DFT results

rhombohedral GeSb2Se2Te2 (No. 166), P(Se), substitution level 1/8 by PBEsol => substitution energy 0.88 eV
trigonal B3AlN4 (No. 156), (11-20) face, 6.7 Å thin film by LDA => electron affinity 3.41 eV
rhombohedral Bi4Te3Se3 (No. 166) by LDA => elastic constant C44 37.60 GPa, Poisson's ratio (Hill average) 0.265
face-centered cubic actinium, Cs(Ac), Cs doping level: 12.5% by LDA => density of states within about 0.4 eV of the Fermi level 1.483 states/eV per atom
tetragonal CoAgCu (No. 107) by LDA => volume 12.4 Å³ per atom
orthorhombic scandium monogermanide (ScGe) (No. 63) by PET-OMAD-S (machine-learned potential) => volume 18.5 Å³ per atom
monoclinic Ni2Cu5 (No. 12) by r2SCAN => density of states within about 0.2 eV of the Fermi level 0.491 states/eV per atom
trigonal LiCrPBr (No. 156), (11-20) face, 7.0 Å thin film by HSEsol => calculated band gap 0.89 eV
TiIrO4 (Cmmm), (100) surface, 9.6 Å film by PBE (remark: doubtful: it includes the strain energy of another functional's geometry) => surface energy 1.31 J/m²
HfSi (P63/mmc) by MACE-MPA-0 (machine-learned potential) (remark: doubtful: it relaxed to a cell whose proportions differ from the given one's by over 8%) => volume 19.4 Å³ per atom; vs expt.: HfSi (Pnma): volume 16.97 Å³/atom (diffraction)
TaNbO5 (P2/m), W substituting for Nb, 1 in 4 by PET-OMAD-S (machine-learned potential) => substitution energy 1.83 eV
rock-salt NaF (Fm-3m), O substituting for F, 1 in 16 by PBEsol (remark: doubtful) => largest spin moment on one atom 0.708 μB
monoclinic GeSi2N4 (No. 11), (010) face, 7.5 Å thin film by WC (remark: doubtful: it includes the strain energy of another functional's geometry) => surface energy 2.58 J/m²
O1-cobalt dioxide (No. 164), atomically thin sheet, 2-layer-thick film by rev-vdW-DF2 => density of states within about 0.2 eV of the Fermi level 0.842 states/eV per atom, spin polarisation near the Fermi level -56.18 %, largest spin moment on one atom 0.634 μB
monoclinic GaAl2 (No. 15), (001) face, 11.5 Å thin film by PBEsol => surface energy 0.86 J/m²
CoPdNi (P3m1), (11-20) surface, 5.2 Å film by PBEsol => work function 4.63 eV
trigonal MgZn3O4 (No. 156), neutral Zn(i), supercell size: 32 atoms, reference: pure elements by r²SCAN+D4 => formation energy 4.21 eV
tetragonal Pt2Ge (No. 139) by PET-OMAD-S (machine-learned potential) => volume 16.4 Å³ per atom
alpha-bismuth triselenide, atomically thin sheet, 1L by r²SCAN+D3(BJ) (remark: doubtful: it includes the strain energy of another functional's geometry) => formation energy -0.39 eV per atom
monoclinic Sn4GeSeTe4 (No. 8), neutral Ge(Sn) (site 4 of 4), supercell size: 30 atoms, reference: pure elements by revPBE (remark: doubtful: it includes the strain energy of another functional's geometry) => formation energy 0.24 eV
tetragonal TiVO4 (No. 113), (100) face, 9.1 Å thin film by r²SCAN+D3(BJ)-ATM => ionization energy 5.77 eV
rhombohedral Sc3InN4 (No. 166) by PBE => lattice constant a 3.240 Å, lattice constant c 31.45 Å, density 5.329 g/cm³, mean distance to the nearest neighbour 2.270 Å, mean distance from In to its 6 nearest neighbours 2.331 Å
2H-MoTe2 (P63/mmc), sheet, 3 layers by r²SCAN+rVV10 => electron affinity 3.97 eV; vs expt.: MoTe2 (P63/mmc): electron affinity 4.14 eV (film, 5.6 nm, UPS valence edge combined with the Tauc gap)
monoclinic Mg2Hg2SeTe3 (No. 6) by PBEsol => mean distance from Hg to its 4 nearest neighbours 2.776 Å